{"formula": "CsBi3S5", "sg": "Pnma", "experiment": "volume 28.82 Å³/atom (diffraction)", "xc": "r2SCAN+rVV10", "mean atomic volume [Å^3/atom]": 28.9}
{"formula": "Rb2MgNp2Se6", "sg": "No. 12", "xc": "r2SCAN+rVV10", "mean atomic volume [Å^3/atom]": 32.0}
{"formula": "TiVMoO6", "sg": "No. 102", "xc": "r2SCAN+U", "mean atomic volume [Å^3/atom]": 10.7}
{"formula": "CaGaSi", "sg": "No. 109", "xc": "DFT (r2SCAN)", "mean atomic volume [Å^3/atom]": 21.1}
{"formula": "RbLi7Ge8", "sg": "No. 186", "experiment": "volume 21.55 Å³/atom (diffraction)", "xc": "DFT (r2SCAN)", "mean atomic volume [Å^3/atom]": 20.9}
{"formula": "Rh4Ir5Pt", "sg": "C2/m", "xc": "DFT (r2SCAN)", "mean atomic volume [Å^3/atom]": 14.1}
{"formula": "K3SmTb2Te6", "sg": "No. 12", "xc": "r2SCAN+rVV10", "mean atomic volume [Å^3/atom]": 35.4}
{"formula": "Y3Rh2Cu", "sg": "P4/mmm", "xc": "DFT (r2SCAN)", "mean atomic volume [Å^3/atom]": 20.3}